InS [R3m, no. 160] by r²SCAN => calculated minimum direct energy gap 1.149 eV [expt.: InS (β, orthorhombic): smallest direct gap = 2.58 eV]
defect chalcopyrite ZnGa2S4 [I-4, no. 82] by HSE06@PBE => calculated minimum direct energy gap 3.462 eV
SrO2 [I4/mmm, no. 139], P = 4 GPa by rSCAN => calculated minimum direct energy gap 3.497 eV
InGa3O6 [Cm, no. 8], biaxial ε_∥ = -2%, (010) plane by LDA => calculated minimum direct energy gap 1.615 eV [expt.: In0.5Ga1.5O3 (alloy, monoclinic beta-Ga2O3 type (dominant), C2/m): band gap = 4.55 eV (film)]
Nb2O5 [I4/mmm] by PBE => calculated minimum direct energy gap 1.060 eV [expt.: Nb2O5 (orthorhombic, Pbam): band gap = 3.5 eV]
Sn5SSeTe3 [I4mm, no. 107] by AM05 (remark: doubtful: the gap is so narrow that the bands may be crossed or inverted) => calculated minimum direct energy gap 0.196 eV
Ba3Sn2 [P4_32_12, no. 96] by HSE06 => calculated minimum direct energy gap 1.039 eV
SnGeS2Se2 [Pm, no. 6] by B3LYP => calculated minimum direct energy gap 1.467 eV
SnGeSeTe, sheet by GLLB-SC => calculated minimum direct energy gap 1.312 eV
Ba2SnTiO6 [P4mm, no. 99], +3% [001]/[100] shear strain by HSE03 => calculated minimum direct energy gap 4.345 eV
Cs4CaPb3Br12 [Im-3m, no. 229] by r²SCAN => calculated minimum direct energy gap 2.841 eV
Ba3ZnP2S [P4/mmm, no. 123], P = 1.5 GPa by PBE+D3(BJ) => calculated minimum direct energy gap 0.762 eV
CdInAlO4 [R3m] by PBEsol => calculated minimum direct energy gap 1.086 eV
tetragonal ZrO2 by PBE0 => calculated minimum direct energy gap 6.581 eV [expt.: ZrO2 (tetragonal, P42/nmc): smallest direct gap = 5.87 eV (film, nanostructure, 5 nm layers in Al2O3 nanolaminate, Al2O3 absorption subtracted, optical transmission and reflection)]
In3AlP4 [R3m], +2% biaxial strain in the (0001) plane by PBEsol => calculated minimum direct energy gap 0.875 eV [expt.: In3AlP4 (alloy, P63mc): band gap = 2.05 eV (nanostructure, 300 K, cathodoluminescence)]
Hg3Zn3S5Se [P3m1] by HSE06 => calculated minimum direct energy gap 0.603 eV
ZnBi2Te4, sheet by HSE06@PBE => calculated minimum direct energy gap 1.553 eV
Cd5ZnS6 [Cm, no. 8] by PBE => calculated minimum direct energy gap 1.125 eV
rutile GeO2 [P42/mnm] by revPBE => calculated minimum direct energy gap 1.280 eV [expt.: band gap = 4.68 eV (rutile)]
Ga3AsSb2 [I-4m2, no. 119], uniaxial [001] strain of +2.4% by PBEsol0 => calculated minimum direct energy gap 1.190 eV
CsBiF6 [R-3, no. 148], biaxial ε_∥ = +1%, (0001) plane by HSE06@PBE => calculated minimum direct energy gap 5.066 eV
Na6Cl5Br [Cmmm, no. 65], biaxial ε_∥ = -1.5%, (010) plane by rev-vdW-DF2 => calculated minimum direct energy gap 4.829 eV
LaAlO3 [Imma, no. 74], P = 2 GPa by PBE+D3 => calculated minimum direct energy gap 3.769 eV [expt.: LaAlO3 (perovskite, R-3c) at ambient pressure: band gap = 5.6 eV]
ScAl2GaO6 [R3, no. 146] by GW (G₀W₀@PBE) => calculated minimum direct energy gap 6.682 eV